A (100)-oriented film of AlNaSi (approximately 8 Å thick, with Sn on the outermost Al sites) was studied in LDA, where its calculated band-gap energy equals 0.00 eV.

Within PBEsol, In2Sb2Se3Te3 (Imm2) is found to have a calculated band-gap energy of 0.00 eV.

In4Se3S (Cm) was studied in LDA, where its calculated band-gap energy equals 0.16 eV.

Within HSE06@PBE, NaCl-type NaH is found to have a calculated band-gap energy of 4.87 eV.

InGaS2 (P3m1) was studied in HSE06@PBE, where its calculated band-gap energy equals 1.72 eV.

Within HSE06, Mn2P2As3Cl3 (P31m) is found to have a calculated band-gap energy of 0.00 eV.

Within HSE06, a free-standing 2D crystal of SnSeS is found to have a calculated band-gap energy of 1.65 eV.

Within PBE, the (10-11) surface of mitrofanovite Pt3Te4 (R-3m) (10.3 Å film) is found to have a calculated band-gap energy of 0.00 eV. Experimentally, bulk Pt3Te4 (trigonal layered mitrofanovite, R-3m) has a band gap of 0 eV (metallic, no gap).

The (001) surface of TaNb2CN2 (Immm) (18.9 Å film) was studied in PBE, where its calculated band-gap energy equals 0.00 eV.

PtIr (P4/mmm) was studied in LDA (VWN), where its calculated band-gap energy equals 0.00 eV.

TiSb2 (I4/mcm) was studied in r2SCAN+SOC, where its calculated band-gap energy equals 0.00 eV.

Within MS2, the GeSiO4 (010) surface (Cmmm) (9.2 Å slab) is found to have a calculated band-gap energy of 2.33 eV.